DFT results

compound & symmetry & theory & result & expt. \\
\hline
ZnNa2SiO4 & Pc, No. 7 & DFT-HSE06 & calculated lowest direct bandgap 5.37 eV & - \\
Tl4SeCl2 & I-42d & DFT-HSE06 & calculated lowest direct bandgap 1.78 eV & - \\
Ag2LiNaO2 & Ibam, No. 72 & DFT-HSE06 & calculated lowest direct bandgap 2.55 eV & - \\
ferroelastic Pb3P2O8 & - & DFT-HSE06 & calculated lowest direct bandgap 5.01 eV; calculated band gap with SOC 4.42 eV & - \\
SnSO4 & C2/c, No. 15 & DFT-HSE06 & calculated lowest direct bandgap 4.85 eV & - \\
RhSbTe & Pca21, No. 29 & DFT-HSE06 & calculated lowest direct bandgap 0.90 eV & - \\
NbLaO4 & P21, No. 4 & DFT-r2SCAN & calculated lowest direct bandgap 3.49 eV & NbLaO4 (monoclinic fergusonite, C2/c): band gap 4.35 eV (powder, UV-vis diffuse reflectance) \\
BaNbO2N & Pmc21 & DFT-HSE06 & calculated lowest direct bandgap 3.00 eV; ρ_calc 6.38 g/cc; energy relative to competing phases -32 meV atom⁻¹ & - \\